Simulation summary

delafossite CuAlO2 [R-3m] (+1.6% biaxial strain in the (0001) plane, other dimensions held) was studied in DFT (PBEsol), where its frequency of the lowest Γ-point optical mode (negative values denote imaginary frequencies) equals 154.0 cm-1, its average high-frequency dielectric constant equals 5.555, its n∞ (orientational average) equals 2.357 and its double refraction (ne − no) equals -0.325. Measurements on unstrained CuAlO2 (R-3m) find an electronic permittivity of 5.1 (single crystal, in the basal plane, fit to refractive-index dispersion from interference fringes). Co₄GeSi₃ [P2₁] (keeping the Pt₄GeSi₃ lattice) was studied in DFT (r2SCAN), where its calculated VBM–CBM gap equals 0.00 eV. LaBiFe₂O₆ [R32] (7.5 GPa) was studied in SevenNet-l3i5 (machine-learned potential), where its mean atomic volume equals 11.7 Å³/atom. Within DFT (PBE), BaSr₇Zn₄S₁₂ [Pm] is found to have a ΔEf of -1.66 eV/atom. BaAl₂HfO₆ [P4/mmm] was studied in DFT (PBEsol), where its hole effective mass (harmonic mean over directions) equals 1.997 m_0. MgZnS₂ [P4̄m2] was studied in DFT (LDA), where its mean atomic volume equals 20.1 Å³/atom. wurtzite MgO [P63mc] was studied in PBE+D3(BJ), where its calculated VBM–CBM gap equals 3.53 eV. As measured, MgO (rocksalt, Fm-3m) has a band gap of 7.5 eV (direct). ScHfMo₂Ga₂ [Amm2] was studied in PET-OMAD-S (machine-learned potential), where its mean atomic volume equals 17.1 Å³/atom. SbB₃N₄ [Imm2] was studied in GFN1-xTB (tight binding) (remark: without LO-TO splitting), where its maximum zone-center phonon frequency (no LO-TO splitting) equals 1600 cm-1. Within DFT (PBE), P₂TaNbO₈ [I4̄m2] (keeping the B₂TaNbO₈ lattice) is found to have an electronic density of states near the Fermi level (within about 0.4 eV) of 0.368 states/eV per atom. Within PET-OMat-S (machine-learned potential), VNbN2 [P63/mmc] (remark: without LO-TO splitting) is found to have a maximum zone-center phonon frequency (no LO-TO splitting) of 650 cm-1. Within DFT (r2SCAN), CdZnSSe [Pmc2₁] is found to have a calculated VBM–CBM gap of 1.58 eV. Experiment gives Cd0.5Zn0.5S0.5Se0.5 (wurtzite, P63mc) a band gap of 2.45 eV (film, 300 K, optical transmission). Within DFT (PBE), Os3NiSb3As5 [Pm] (remark: doubtful: the average over energy may be far from the value at the Fermi level itself, and can even change the other way) is found to have an electronic density of states near the Fermi level (within about 0.4 eV) of 0.277 states/eV per atom. A 2D sheet of VOBr was studied in DFT (PBE), where its WF equals 5.02 eV. ScInN₂ [Imma] was studied in DFT (r2SCAN), where its mean atomic volume equals 12.0 Å³/atom. TiCuAl [P3m1] was studied in DFT (r2SCAN), where its ΔEf equals -0.06 eV/atom. gamma-CuCl ([001] axis strained uniaxially by -1%) was studied in MACE-MPA-0 (machine-learned potential), where its frequency of the lowest Γ-point optical mode (negative values denote imaginary frequencies) equals 142.1 cm-1. Within PBE+U, Ba3Re2MnO9 [P63/mmc] is found to have a highest spin moment of any atom of 4.560 μ_B. Ge4SSe3 [Pm] was studied in rev-vdW-DF2, where its lattice parameter a equals 4.373 Å, its cell parameter along the b axis equals 3.842 Å, its c-axis length equals 10.93 Å, its density ρ equals 5.060 g/cm³, its average nearest-neighbor distance equals 2.541 Å and its β (conventional cell) equals 90.32 deg. Within DFT (PBEsol), Ta₂W₂MoN₅ [C2] (8 GPa) is found to have an electronic density of states near the Fermi level (within about 0.2 eV) of 0.394 states/eV per atom. Within MACE-MPA-0 (machine-learned potential), Ni [Fm-3m] (-0.75% biaxial strain in the (111) plane) is found to have a total energy per atom referenced to zero strain of 1.752 meV atom⁻¹ and a direction-averaged in-plane stress σip (positive for tension) of -3.486 GPa. Within TPSS, Pd6SiGe2 [P-6] is found to have an electronic density of states near the Fermi level (within about 0.2 eV) of 0.228 states/eV per atom. BaSrZrTiO₆ [F4̄3m] (+1% (001) biaxial strain) was studied in DFT (r2SCAN), where its mean atomic volume equals 13.6 Å³/atom. Within DFT (PBE), Sc₄InAl₂N₇ [R3m] is found to have a lattice parameter a of 3.144 Å, a c-axis length of 53.37 Å, a density ρ of 4.869 g/cm³ and an average nearest-neighbor distance of 2.195 Å. Within HSE06@PBE, Cs₄ClBr₃ [Cmmm] (-1% (001) biaxial strain) is found to have a calculated minimum direct band gap of 5.540 eV. Within DFT (PBEsol), HfZrO₄ [Pmmn] (under +2.25% shear between [100] and [001]) (remark: doubtful: the differences between the cells may be largely numerical noise or rounding) is found to have an average electron effective mass of 0.89 m_0. Within revPBE, ZrV₃N₄ [Cmmm] (remark: not the ground state; doubtful) is found to have a net spin moment of 0.20 μB per atom. Within EAM (force field), Co₂Ni₃Cu₂ [Cm] ([001] axis strained uniaxially by +1.6%) is found to have a total energy per atom referenced to zero strain of 1.168 meV atom⁻¹ and a σ_uniaxial (tensile > 0) of 2.067 GPa. EuLiO2 [R-3m] was studied in SevenNet-l3i5 (machine-learned potential), where its C11 equals 131.8 GPa, its C12 equals 50.24 GPa, its C13 equals 32.52 GPa, its C33 equals 165.4 GPa and its C44 equals -2.19 GPa. Nb₂W₂As₃P₅ [Cm] ([010] axis strained uniaxially by -1%) was studied in DFT (r2SCAN), where its longest W bond length in the first coordination shell equals 2.976 Å and its average lateral strain equals 0.209 %. Within PBEsol+D3, CdHgSTe [R3m] (1.5 GPa) is found to have a calculated VBM–CBM gap of 0.00 eV. Within DFT (PBEsol), Sc₅InN₆ [P2/m] is found to have a lattice parameter a of 5.508 Å, a cell parameter along the b axis of 3.186 Å, a c-axis length of 7.778 Å, a density ρ of 5.154 g/cm³, an average nearest-neighbor distance of 2.223 Å and a β (conventional cell) of 90.31 deg.